Computed values

## KZnSbBr$_2$Cl$_4$ in C2, No. 5
r2SCAN+rVV10 results
average volume per atom: 29.6 Å3/atom

## Pt5InGe in P4/mmm
HISS results
average volume per atom: 16.1 Å3/atom

## Cs$_2$AgCuBr$_6$ in I4/mmm, No. 139, +3% (001) biaxial strain
PET-MAD-S 1.6+D3(BJ) (machine-learned potential) results
average volume per atom: 32.3 Å3/atom

## ZnCuAl$_4$O$_8$ in F$\bar{4}$3m, No. 216, under 8 GPa pressure
PBEsol results
average volume per atom: 9.1 Å3/atom

## ordered AlP$_{0.4}$As$_{0.4}$Sb$_{0.2}$ in C2, No. 5
r2SCAN results
average volume per atom: 23.0 Å3/atom

## In$_3$PAs$_2$ in Imm2, No. 44
GFN1-xTB (tight binding) results
average volume per atom: 27.5 Å3/atom

## wurtzite MnTe
SevenNet-0 (machine-learned potential) results
remark: not the ground state
average volume per atom: 32.4 Å3/atom
measured: MnTe (P63/mmc): volume = 25.20 Å³/atom (diffraction)

## Ta7Pt in I4/mmm
r2SCAN results
average volume per atom: 17.6 Å3/atom

## L12 Pd3Sn in Pm-3m, -3% biaxial strain in the (001) plane
HSE06 results
average volume per atom: 15.5 Å3/atom
measured: unstrained Pd3Sn (Pm-3m): volume = 15.61 Å³/atom (diffraction)

## AuCu$_2$Mg in I$\bar{4}$m2, No. 119
HSE06 results
average volume per atom: 14.8 Å3/atom

## YScIn$_2$N$_4$ in R3m, No. 160
PBEsol results
average volume per atom: 12.6 Å3/atom

## Si$_6$CSn$_4$Ge in P1, No. 1, under 6 GPa pressure
PET-OMAD-S (machine-learned potential) results
average volume per atom: 20.7 Å3/atom